LDA gives CsCuC2 (space group P4/mmm, #123) a mean electron effective mass of 0.41 m_e.
PBEsol gives LiSrCuF6 (space group P312, #149) (ε_[1-100] = +2.25%, uniaxial) a lowest optical phonon at the zone centre (negative if imaginary) of 82.11 cm⁻¹.
LDA gives Zn4GaSi (space group Pmmm, #47) a calculated band gap of 0.0 eV.
PET-OMat-S+D3(BJ) (machine-learned potential) predicts that Cu2CdSiSe4 (space group I-42m, #121) has a formation energy of -0.3 eV/atom.
rVV10 predicts that clausthalite (PbSe) (at a pressure of 4 GPa) has a volume of 28 Å³/atom. In experiments on PbSe (Fm-3m) at ambient pressure, the volume is 28.67 Å³/atom (298 K, diffraction).
PBEsol predicts that Ti5MoAl2C4 (space group P-3m1, #164) has a formation energy of -0.7 eV/atom.
HSE06 predicts that Hf3Sb (space group Pm-3n, #223) (with the lattice vectors of Ti3Sb) has a density of states within about 0.2 eV of the Fermi level of 0.780 states/eV per atom.
r2SCAN gives FeAuBi3 (space group P21/m, #11) a net magnetic moment of 0.5 μB/atom.
PBEsol gives Ge3Pb3C2 (space group R3m, #160) (remark: without LO-TO splitting) a highest zone-center phonon frequency of 722 cm-1.
LAK gives La2W4PbSiGe2C2 (space group I4mm, #107) (remark: doubtful: it includes the strain energy of another functional's geometry) an energy of mixing from La2W4SiGe3C2 and La2W4Pb3SiC2 in the I4mm structure of 0.507 meV/atom.
LDA gives TaCoRh (space group C2/m, #12) a calculated band gap of 0.0 eV.
HSE06 predicts that BaAl2O4 (space group P6322) (+0.75% uniaxial strain along [1-100]) (remark: without LO-TO splitting) has a highest zone-center phonon frequency of 976 cm-1.